Simulation summary

In experiments on unstrained RuAl2 (Fddd), the band gap is 0.3 eV (polycrystal, 95% dense, Arrhenius fit of resistivity above 500 K). When RuAl2 (I4/mmm, No. 139) (+1% uniaxial deformation along [001]) is calculated with WC, the computed bandgap is 0.00 eV. We ran HSE06 on Pb4SSe3 (Cmmm, No. 65) and found that its computed bandgap is 0.77 eV. When BiInTe3 (R3m, No. 160) is calculated with HSE06+D3, the computed bandgap is 0.54 eV. We ran HSE06+D3 on C2HgN2Se2 (C2/m) and found that its computed bandgap is 2.91 eV. When ZnCu2Al2Te6 (P1, No. 1) is calculated with HSE06, the computed bandgap is 0.00 eV. We ran LDA on Nb2CSe2 (R-3m, No. 166) (+2% equibiaxial strain in (0001), other strain components zero) and found that its computed bandgap is 0.00 eV. When Ta3Ir4Ag (P4/mmm, No. 123) is calculated with SOGGA, the computed bandgap is 0.00 eV. We ran LDA on SnZrSe2Te2 (Cm) (-3.6% biaxial strain in the (100) plane, other dimensions held) and found that its computed bandgap is 0.00 eV. When PbSnZnSe3 (P21/m, No. 11) is calculated with PBE0, the computed bandgap is 1.84 eV. When ZrTaRu2 (P4/mmm, No. 123) (+2.4% uniaxial deformation along [100]) is calculated with HSE06, the computed bandgap is 0.00 eV. When SrP3 (C2/m, No. 12) (at 1 GPa) is calculated with sX-LDA, the computed bandgap is 0.00 eV. We ran HSE06 on MnFe5GeGa (Amm2, No. 38) ([010] axis strained by +1.5%, remaining dimensions unchanged) and found that its computed bandgap is 0.00 eV.